DFT results

According to PBEsol, rhombohedral aluminum carbide (-4.5% [1$\bar{1}$00] uniaxial strain) has a cell volume per atom of 11.2 Å³/atom. In experiments on unstrained Al4C3 (R-3m), the volume is 11.42 Å³/atom (diffraction).
According to HSE06+D3(BJ), ScSb$_2$Se$_2$S$_2$Br in C2/m (-2% [010] uniaxial strain) has a cell volume per atom of 23.4 Å³/atom.
At the r2SCAN level, MgBe$_5$S$_2$Te$_4$ in P3m1 (+1.5% [0001] uniaxial strain) shows a cell volume per atom of 21.6 Å³/atom.
According to r2SCAN, ZrVSb (zirconium vanadium antimonide) in I4/mmm has a cell volume per atom of 19.5 Å³/atom.
At the PBEsol level, MgCdS2 in P-4m2 shows a cell volume per atom of 23.6 Å³/atom.
At the HSE06 level, B$_3$AlP$_2$Sb$_2$ in P3m1 shows a cell volume per atom of 17.0 Å³/atom.
At the HSEsol level, Nb6RuSn in Pm-3 shows a cell volume per atom of 17.2 Å³/atom.
At the HISS level, SnGe$_2$O$_6$ in Ima2 shows a cell volume per atom of 14.3 Å³/atom.